Simulation summary

When monoclinic Al2GeO9Ti2 in C2/c, #15 is calculated with DFT-r2SCAN, the formation energy is -2.95 eV/atom.
When orthorhombic As3Sn in Pnnm, #58 is calculated with DFT-r2SCAN, the formation energy is -0.01 eV/atom.
We ran DFT-r2SCAN on triclinic Ac3Be4O10Sm in P1, #1 and found that its formation energy is -3.32 eV/atom.
When monoclinic N6Sc5Ti in C2/m, #12 is calculated with DFT-r2SCAN, the formation energy is -2.15 eV/atom.
We ran optB86b-vdW on GeF4 in I4/mmm and found that its formation energy is -2.38 eV/atom.
We ran rev-vdW-DF2 on TaF3 in Immm and found that its formation energy is -2.65 eV/atom.
We ran optB86b-vdW on orthorhombic Ba4CuGaN4 in Cmmm, #65 and found that its formation energy is -0.57 eV/atom.
When orthorhombic INOW in Pnma, #62 is calculated with r²SCAN+rVV10, the formation energy is -0.92 eV/atom.
We ran DFT-r2SCAN on tetragonal palladium silicide (Pd2Si) in I4/mmm, #139 and found that its formation energy is -0.62 eV/atom. When Pd2Si (P-62m) is measured, the formation enthalpy is -240 kJ/mol (298 K).
When cubic HfNbV4 in F-43m, #216 is calculated with DFT-r2SCAN, the formation energy is 0.00 eV/atom.
We ran DFT-r2SCAN on trigonal HgPd2Se3 in P-3m1, #164 and found that its formation energy is -0.37 eV/atom.
When rhombohedral Li2O6TiW in R3, #146 is calculated with r²SCANh, the formation energy is -2.67 eV/atom.
When weberite-type Ag2O7Te2 is calculated with DFT-r2SCAN, the formation energy is -0.77 eV/atom.
When monoclinic GaInO3 is calculated with DFT-r2SCAN, the formation energy is -1.97 eV/atom.
When rhombohedral Al2FeGaO6 in R3, #146 is calculated with r²SCAN+U, the formation energy is -2.64 eV/atom.
When monoclinic O4TiV in C2/m, #12 is calculated with r²SCAN+U, the formation energy is -2.88 eV/atom.
When trigonal Cl2NiSe4W2 in P-3m1, #164 is calculated with r²SCAN+rVV10, the formation energy is -0.78 eV/atom.
When Ag3TaSe4 in P-43m is calculated with DFT-HSE06, the formation energy is -0.55 eV/atom.
We ran DFT-r2SCAN on cubic rubidium tantalate (RbTaO3) in Fd-3m, #227 and found that its formation energy is -2.85 eV/atom.
When Zr3O2 in Amm2 is calculated with DFT-r2SCAN, the formation energy is -2.33 eV/atom.
When tetragonal CaSbZr in I4/mmm, #139 is calculated with DFT-r2SCAN, the formation energy is -0.87 eV/atom.
We ran DFT-r2SCAN on rhombohedral Al9Bi2Sb9 in R3m, #160 and found that its formation energy is -0.21 eV/atom.
When orthorhombic zinc tin nitride in Pna21, #33 is calculated with DFT-r2SCAN, the formation energy is -0.09 eV/atom.
We ran r²SCAN+rVV10 on half-Heusler RhScTe and found that its formation energy is -1.19 eV/atom.
When cubic barium zirconate in Pm-3m, #221 is calculated with HSEsol, the formation energy is -3.52 eV/atom. In the lab, it shows a formation enthalpy of -1780 kJ/mol, or -3.689 eV/atom (298 K, Barin's thermochemical tables).
When triclinic Cl6Cu2Ga2Hg3S2 in P-1, #2 is calculated with HSEsol, the formation energy is -0.78 eV/atom.
We ran DFT-r2SCAN on monoclinic Ag3InO6 in C2/m, #12 and found that its formation energy is -0.47 eV/atom.
When orthorhombic B3BeReY in Pbam, #55 is calculated with DFT-r2SCAN, the formation energy is -0.52 eV/atom.
We ran DFT-r2SCAN on AgZn3 in Pm-3m and found that its formation energy is 0.01 eV/atom. As measured, AgZn3 (P63/mmc) has a formation enthalpy of -21.8 kJ/mol (298 K).
We ran DFT-r2SCAN on orthorhombic Na2O4PRb in Pna21, #33 and found that its formation energy is -2.37 eV/atom.
When rhombohedral Hf5N7Sc2 in R-3m, #166 (spin-restricted) is calculated with DFT-r2SCAN, the formation energy is -2.02 eV/atom.
We ran DFT-HSE06 on trigonal Al2Be12Mg3N12 in P-31m, #162 and found that its formation energy is -1.12 eV/atom.